Calculations on the (11-20) surface plane of Ti3VCN3 in R3m (5.9 Å thick film) with PBEsol yield a DOS near EF (about ±0.2 eV) of 0.545 states/eV per atom.
Calculations on TiCu2Ga in Fm-3m with r2SCAN+D3(BJ) yield a DOS near EF (about ±0.4 eV) of 0.389 states/eV per atom.
Calculations on MnCoGe in P6_3/mmc with PBEsol yield a total spin moment ms of the cell of 34.29 Bohr magnetons and a max. atomic spin moment ms of 2.496 Bohr magnetons. In experiments on it, the ordered moment is 2.4 μB (hexagonal Ni2In-type, for Mn, NMR).
With HISS, we obtain for EuIrSn2 in Cmcm a magnetic moment of 1.77 μ_B/atom.
With r²SCAN, we obtain for Ir substituting for Si in chalcopyrite ZnSiAs2 (1 of 8 replaced) (remark: doubtful) a substitution energy E_sub of 1.53 eV.
With BLYP, we obtain for the (010) surface plane of RbH2OF in Pnma (8.3 Å thick film) an electron affinity of 1.34 eV.
Calculations on a 2D sheet of HfPtSe3Te in C2/m (2-layer-thick film) with r2SCAN+rVV10 yield a calculated E_gap of 0.00 eV.
With mTASK, we obtain for neutral interstitial B in Ga2Al2BAs5 in Cm (supercell size: 30 atoms) a calculated largest energy gap near the Fermi level of 1.407 eV and a calculated E_LUMO − E_HOMO of 0.000 eV.
Calculations on the (010) surface plane of Ca3Ni2Ga3 in C2/m (4.1 Å thick film) with PBEsol yield a work function φ of 2.54 eV.
With AM05, we obtain for BaO in F-43m a volume of 25.7 Å³ per atom.
With r²SCAN, we obtain for MgCd7S4Se4 in P1 an a of 4.237 Å, a unit-cell edge length b of 8.087 Å and a c of 13.14 Å.
Calculations on ordered Hf0.25Zr0.75O2 in P422 with r²SCAN yield a formation energy per atom of -3.72 eV atom⁻¹.
With r2SCAN+D4, we obtain for a neutral Sb-site vacancy (site 1 of 7) in InGa6Sb7 in P1 (28 atoms per supercell, pure elements as reference) a defect formation energy of 2.94 eV.
Calculations on Cd3PtAu2 in P4/mmm with r²SCAN yield an a of 3.035 Å, a c of 11.90 Å, a density ρ of 14.03 g cm⁻³, a mean NN distance of 2.898 Å and an average distance between Pt and its 12 nearest neighbours of 2.910 Å.
Calculations on IrRh6Co7 in P3m1 with PBEsol yield a DOS near EF (about ±0.4 eV) of 1.257 states/eV per atom, a spin polarization around the Fermi energy of -5.35 %, a shear modulus (VRH average) of 127.2 GPa, a VRH Young's modulus of 328.2 GPa, an elastic tensor component C11 of 468.9 GPa and an elastic tensor component C12 of 178.4 GPa.
With MACE-MPA-0 (machine-learned potential), we obtain for Cd4MnS4Se in I-4 a bulk modulus of 50 GPa.
With PBEsol, we obtain for Hf substituting for Ca in triclinic CaGe2O5 (1 of 4 replaced) (remark: doubtful: two programs disagree under PBEsol) a substitution energy E_sub of 1.46 eV.
Calculations on V4SiSb2 in C2/c with optB88-vdW yield a DOS near EF (about ±0.4 eV) of 0.869 states/eV per atom.
With LAK, we obtain for a neutral Si antisite on the Ge site (site 1 of 3) in Ge3Sn2SiN8 in Pm (28 atoms per supercell, pure elements as reference) (remark: doubtful: it includes the strain energy of another functional's geometry) a defect formation energy of -2.89 eV.
With LDA, we obtain for IrNiRhAl4 in Amm2 a calculated E_gap of 0.00 eV.
Calculations on Sb substituting for Te in ordered CdSe0.75Te0.25 in Amm2 (1 of 4 replaced) with r2SCAN+SOC (remark: doubtful: it includes the strain energy of another functional's geometry) yield a substitution energy E_sub of 1.75 eV.
With HISS, we obtain for the (010) surface plane of PdCu5Zn6 in Cmmm (17.2 Å thick film) a calculated E_gap of 0.00 eV.
Calculations on the (110) surface plane of TiPt2CuAl2 in P2/m (7.5 Å thick film) with r²SCAN yield a work function φ of 4.24 eV.
With r2SCAN+rVV10, we obtain for Sc substituting for Ti in Heusler TiCo2Al (1 of 8 replaced) a DOS near EF (about ±0.4 eV) of 0.362 states/eV per atom, a spin polarization around the Fermi energy of 82.25 %, a total spin moment ms of the cell of 7 Bohr magnetons and a max. atomic spin moment ms of 0.763 Bohr magnetons.